How well do first-principles methods describe CsCl-type CuZr?

Lattice constant a. Calculations give 3.225 Å with DFT-PBEsol, 3.192 Å with DFT (LDA), 3.271 Å with DFT-PBE and 3.255 Å with DFT-r2SCAN. In the lab it is 3.256 Å (reference value quoted for comparison with XRD) and 3.262 Å (CsCl type).